Simulation summary

- FrLuSe2 (P63/mmc): PBEsol stiffness matrix element C33 84.35 GPa, stiffness matrix element C44 24.32 GPa, Poisson's ratio νH in the Hill approximation 0.250, speed of sound (longitudinal, polycrystalline) 3.097 km s⁻¹, transverse elastic wave velocity in the polycrystal 1.789 km s⁻¹, θD^el 188.8 K
- monoclinic InAl3N3Sb (Pm): r2SCAN ΔEf -0.64 eV/atom
- tetragonal Li2O (P4_2/mnm): rigid-ion Morse (force field) average volume per atom 10.0 Å^3/atom; vs lab value: Li2O (Fm-3m): volume = 8.22 Å³/atom (diffraction)
- trigonal CaAl2Ge2O8 (P-3), using the SrAl2Ge2O8 cell parameters: r2SCAN mean nearest-neighbour distance 1.805 angstrom, average nearest-neighbor distance at the 6-coordinate Ca site 2.531 angstrom